Simulation summary

compound & symmetry & system & method & result & lab value \\
\hline
RuPtNiSi6 & Imm2 & - & PBEsol & DOS near E$_F$ (about ±0.2 eV) 0.245 states/eV per atom & - \\
In$_3$Se$_2$S & Cm, no. 8 & - & LDA & atomic volume 27 Å³/atom & - \\
SrCaTi$_2$O$_6$ & I$\bar{4}$2m, no. 121 & - & PBE0 & calculated electronic band gap 4.4 eV & - \\
CoNiGeSi & Pmn21 & -1.2% uniaxial strain along [010] & SevenNet-0 (machine-learned potential) & atomic volume 13 Å³/atom & - \\
GaAlAs$_2$ & Ima2, no. 46 & - & MACE-MPA-0 (machine-learned potential) & E$_f$ -0.4 eV/atom & - \\
InBP2 & R3m & - & PBEsol+D3(BJ) & atomic volume 17 Å³/atom & - \\
CsCl-type RuTi & - & - & PET-OMAD-S (machine-learned potential) & atomic volume 14 Å³/atom & volume = 14.42 Å³/atom (diffraction) \\
Mg$_2$SnSiAs$_4$ & C2, no. 5 & - & PBEsol & calculated electronic band gap 0.8 eV & - \\
α-GeS & - & - & LDA & calculated min. direct gap 0.951 eV & smallest direct gap = 1.59 eV (single crystal, 295 K, photoreflectance) \\
BaFe$_2$As$_4$ & Fddd, no. 70 & - & PBE & magnetization M 0.0 Bohr magnetons per atom & - \\
BiSbSTe$_2$ & - & nanosheet, biaxial in-plane strain ε = +1% & PBE & energy relative to the unstrained structure 1.268 meV atom⁻¹; avg. in-plane σ$_{2D}$ (tension > 0) 0.767 N/m & - \\
Hg2SeS & P-4m2 & -1.2% biaxial strain in the (100) plane & PBE & min. optical phonon freq. at Γ (imag. as negative) 17.80 1/cm & - \\
Li$_2$FeP$_2$S$_6$ & P312, no. 149 & (0001)-plane biaxial strain: +0.5% & PBEsol & lattice strain Δd/d$_0$ of the (0001) planes -0.299 % & - \\
AlB2-type TiB$_2$ & P6/mmm, no. 191 & - & rev-vdW-DF2 & bulk modulus 255 GPa & bulk modulus = 244 GPa \\
AuAg2Bi & P-6m2 & - & PBE & atomic volume 22 Å³/atom & - \\
rock-salt KCl & Fm-3m & at 2 GPa & HSE06 & calculated min. direct gap 6.779 eV & KCl (Fm-3m) at ambient pressure: band gap = 8.4 eV (direct) \\